Compound  Space group  Case  Functional  Result  experiment
fluorite-type CoSi2  Fm-3m  -  DFT (PBEsol)  lattice parameter a 5.326 angstrom; mass per unit volume 5.060 g/cc; mean nearest-neighbour (NN) spacing 2.306 angstrom  a = 5.365 Å (300 K), density = 4.9 g/cm³ (300 K)
double perovskite Cs2AgInBr6  Fm-3m  -  DFT (PBE)  calculated electronic band gap 0.21 eV  optical gap = 2.36 eV (powder, diffuse reflectance)
KZnAs  P63/mmc  -  DFT (PBEsol)  volume per atom 25.9 A^3/atom  volume = 26.43 Å³/atom (diffraction)
BaY₂Zr  P6̄m2, #187  -  PET-MAD-S 1.6 (machine-learned potential)  lowest optical-branch frequency at the BZ center (negative for an imaginary mode) 25.09 cm⁻¹  -
HfGeSi2O8  P3m1  -  DFT (PBEsol)  hole effective mass (harmonic mean over directions) 2.000 m_e  -
Ca₂HfSnO₆  I4/m, #87  -  HSE06@PBE  calculated minimum vertical band gap 5.656 eV  -
PbCdSeTe  R3m, #160  +3% uniaxial deformation along [112̄0], cell otherwise fixed  DFT (PBEsol)  elastic strain energy 5.784 meV atom⁻¹; uniaxial stress (tension positive) 2.263 GPa  -
L10 PtPd  P4/mmm  -  DFT (PBE)  lowest optical-branch frequency at the BZ center (negative for an imaginary mode) 140.1 cm⁻¹  -
RbNdTe₂  R3̄m, #166  with the lattice vectors of KNdTe₂  DFT (PBE)  magnetic moment per atom 0.75 Bohr magnetons per atom  -
Au₂Cu₂In₃Sn  Pmm2, #25  +1% equibiaxial strain in (001), other strain components zero  PW91  density of electronic states g(E) within roughly 0.2 eV on either side of the Fermi level 0.341 states/eV per atom  -
TaSn₄S₁₀  P3̄m1, #164  [11̄00] axis strained uniaxially by -1.6%  rVV10  lattice parameter a 3.634 angstrom; c lattice constant 29.49 angstrom; mass per unit volume 4.760 g/cc; mean nearest-neighbour (NN) spacing 2.576 angstrom; distance from sulfur to the closest atom in its first coordination shell 2.538 angstrom; longest S bond length in the first coordination shell 2.607 angstrom  -
Li₇TaO₆  R3, #146  [11̄00] axis strained uniaxially by +1.5%  DFT (PBEsol)  c lattice constant 14.50 angstrom; mass per unit volume 4.176 g/cc; mean nearest-neighbour (NN) spacing 1.925 angstrom; distance from tantalum to the closest atom in its first coordination shell 1.983 angstrom; longest Ta bond length in the first coordination shell 2.036 angstrom; average transverse strain -0.412 %  -
Sn2NbSe3Te3  P3m1  -  PBE+D3(BJ)  E_f -0.30 eV per atom  -
calcium ruthenium trioxide  I4/mcm, #140  -  SevenNet-l3i5 (machine-learned potential)  volume per atom 11.8 A^3/atom  CaRuO3 (Pnma): volume = 11.29 Å³/atom (diffraction)
KLiNb2O6  R32  at 6 GPa  DFT (PBEsol)  ΔV/V -4.123 %  -
SnGeS₂Se₂  -  ultrathin sheet, uniaxial strain of -1% parallel to the shortest primitive vector  WC  elastic strain energy 0.919 meV atom⁻¹; 2D uniaxial stress σ (positive in tension) -0.716 N/m  -